DFT-PBE predicts that a neutral Ti vacancy (next to 6 N) in Ti3CN2 in P-3m1 (24-atom cell) has a density of states within about 0.4 eV of the Fermi level of 0.247 states/eV per atom. DFT-PBEsol predicts that HfZr2NbN4 in P-6m2, hexagonal has a computed band gap of 0.00 eV. DFT (LDA) predicts that InGaSe2 in P3m1, trigonal (remark: doubtful: the gap is so narrow that the bands may be inverted) has a hole mass (harmonic mean over directions) of 0.087 m_e. DFT-PBEsol predicts that anti-ThCr2Si2-type La2BiO2 has a lattice constant a of 4.031 Å and a lattice constant c of 14.03 Å. In experiments on La2BiO2 (I4/mmm), a = 4.084 Å (powder).